Calculated properties

compound & space group & system & functional & remark & result & experiment \\
\hline
monoclinic Ca$_3$PbO$_4$ & C2/m, No. 12 & - & MACE-MPA-0 (machine-learned potential) & - & heat of formation -2.57 eV atom⁻¹ & - \\
rhombohedral GaS & R$\bar{3}$m, No. 166 & -3% strain along [1$\bar{1}$00], no Poisson relaxation & DFT-LDA & - & calculated band gap E$_g$ 1.38 eV & GaS (3-layer polytype, R-3m): band gap = 2.55 eV (film, room-temperature photoluminescence) \\
Hf2TiMoO8 & P2 & - & CHGNet 0.3.0 (machine-learned potential) & - & average volume per atom 13.4 Å^3/atom & - \\
tetragonal Al$_2$GaYN$_4$ & P$\bar{4}$2m, No. 111 & +1% strain along [001], no Poisson relaxation & HSE06@PBE & - & calculated lowest direct band-gap energy E$_{dir}$ 3.729 eV & - \\
demicheleite-(Cl) (BiSCl) & Pnma, No. 62 & -1.5% uniaxial deformation along [010] & HSE06@PBE & - & calculated band gap E$_g$ 2.47 eV & unstrained BiSCl (SbSI type, Pnma): band gap = 1.89 eV \\
tetragonal SnCdNa$_2$O$_4$ & I$\bar{4}$m2, No. 119 & external pressure of 3 GPa & DFT (PBEsol) & - & lattice parameter along the a axis 4.464 Å; unit-cell edge length c 9.625 Å; density 5.905 g/cm^3; mean NN distance 2.151 Å & - \\
willemite-II Si$_3$N$_4$ & - & external pressure of 12 GPa & TPSS & - & average volume per atom 9.3 Å^3/atom & Si3N4 (P63/m) at ambient pressure: volume = 10.39 Å³/atom (150 K, diffraction) \\
Hf2Ti5IrSi8 & Pm & +1.2% biaxial strain in the (010) plane & DFT-LDA & - & mean density of states in a window of roughly ±0.4 eV centred on E$_F$ 0.505 states/eV per atom & - \\
tetragonal LiInO & P4/mmm, No. 123 & -1.5% biaxial strain parallel to (001) & DFT (PBEsol) & - & lowest zone-centre optic mode frequency (negative when imaginary) 87.61 cm-1 & - \\
hexagonal GaInLu$_2$O$_6$ & P$\bar{6}$m2, No. 187 & - & HSEsol & - & calculated lowest direct band-gap energy E$_{dir}$ 4.061 eV & - \\
orthorhombic ordered Hf$_{0.5}$Ti$_{0.5}$Si$_2$ & Amm2, No. 38 & - & r2SCAN meta-GGA & - & calculated band gap E$_g$ 0.00 eV & - \\
GeSi3 & Cmcm & - & PET-OMat-S (machine-learned potential) & - & average volume per atom 21.1 Å^3/atom & - \\
orthorhombic Al$_3$TiLa$_2$O$_9$ & Cmmm, No. 65 & external pressure of 3 GPa & DFT (PBE) & - & mean density of states in a window of roughly ±0.4 eV centred on E$_F$ 0.152 states/eV per atom; spin polarization ratio near the Fermi energy 99.94 %; maximum site-projected spin moment 1.134 Bohr magnetons & - \\
Pt2NiGe2 & Amm2 & +0.5% uniaxial strain along [100] & MACE-MPA-0 (machine-learned potential) & - & E(ε) − E(0) 0.166 meV per atom; uniaxial stress (tension positive) 0.686 GPa & - \\
orthorhombic BiInAg & Imm2, No. 44 & +2% uniaxial deformation along [010] & r2SCAN+rVV10 & - & mean density of states in a window of roughly ±0.2 eV centred on E$_F$ 0.395 states/eV per atom; Fermi velocity averaged over the Fermi surface 10.31 10⁵ m/s & - \\
24R-SiC & - & - & DFT-LDA & - & average volume per atom 10.2 Å^3/atom & volume = 10.37 Å³/atom (24-layer polytype, diffraction) \\
orthorhombic HfSiO$_4$ & Cmmm, No. 65 & - & GW (G0W0@PBE) & - & calculated lowest direct band-gap energy E$_{dir}$ 3.844 eV & - \\
SnGe2SiO8 & C2/m & - & rigid-ion Morse (force field) & - & bulk modulus K 267 GPa & - \\
rhombohedral ordered CdSe$_{0.5}$Te$_{0.5}$ & R3m, No. 160 & in the Hg$_2$SeTe lattice & PBEsol+D3(BJ) & doubtful: the gap is so narrow that the bands may be crossed or inverted & calculated lowest direct band-gap energy E$_{dir}$ 0.110 eV & - \\
monoclinic ZrHfBaCaO$_6$ & Pm, No. 6 & +3% uniaxial deformation along [100] & DFT (PBEsol) & - & average volume per atom 14.1 Å^3/atom & - \\
YZn2 & Fd-3m & on the lattice of HfZn2 & r2SCAN meta-GGA & - & Poisson's ratio ν$_H$ in the Hill approximation 0.288; longitudinal wave speed c$_L$ in a polycrystal 5.556 km/s; S-wave velocity of the polycrystalline material 3.030 km/s; θ$_D$ from elastic constants 398.5 K & - \\
Sr2BiTaO6 & Pmm2 & on the lattice of Ca2BiTaO6 & r2SCAN+rVV10 & doubtful & hole effective mass m$_h$* harmonically averaged over directions 1.131 mₑ & - \\
zinc-blende TiC & F-43m & - & DFT (PBEsol) & - & average volume per atom 12.9 Å^3/atom & TiC (Fm-3m): volume = 10.13 Å³/atom (diffraction) \\
AuIn2 & R3m & +0.75% uniaxial strain along [0001] & DFT (PBE) & - & calculated band gap E$_g$ 0.00 eV & unstrained AuIn2 (Fm-3m): band gap = 0 eV (a metal, no gap) \\
monoclinic Co$_5$Pd$_3$Si$_8$ & Cm, No. 8 & +3% uniaxial deformation along [100] & DFT (PBE) & - & mean density of states in a window of roughly ±0.4 eV centred on E$_F$ 0.350 states/eV per atom; E(ε) − E(0) 6.283 meV per atom; uniaxial stress (tension positive) 5.234 GPa & - \\
monoclinic ordered Si$_{2.5}$Ge$_{0.5}$N$_4$ & Pm, No. 6 & +3% biaxial strain parallel to (001) & GFN1-xTB (tight binding) & - & average volume per atom 12.0 Å^3/atom & - \\
orthorhombic NiGe & Pnma, No. 62 & +1.6% biaxial strain parallel to (001) & DFT (PBE) & - & d$_{max}$ from Ni to its first coordination shell 2.835 Å; strain perpendicular to the (001) plane -1.720 % & - \\
monoclinic NiPtIr$_2$Ge$_4$ & Pm, No. 6 & - & DFT (PBE) & - & mean density of states in a window of roughly ±0.2 eV centred on E$_F$ 0.214 states/eV per atom & - \\
trigonal NbSiC$_2$ & P3m1, No. 156 & - & PET-OMat-S (machine-learned potential) & - & heat of formation 0.06 eV atom⁻¹ & - \\
Y3Ni6Si2 & Im-3m & - & PW91 & doubtful: the average over energy may be far from the value at the Fermi level itself, and can even change the other way & mean density of states in a window of roughly ±0.4 eV centred on E$_F$ 0.766 states/eV per atom & - \\
rhombohedral SbGaSe$_2$Te & R3m, No. 160 & - & PBE+D3(BJ) & - & average volume per atom 25.2 Å^3/atom & - \\
monoclinic ordered PtGe$_{0.25}$Si$_{0.75}$ & Pm, No. 6 & -1% uniaxial deformation along [010] & DFT (PBE) & - & mean density of states in a window of roughly ±0.2 eV centred on E$_F$ 0.248 states/eV per atom; E(ε) − E(0) 0.588 meV per atom; uniaxial stress (tension positive) -1.180 GPa & - \\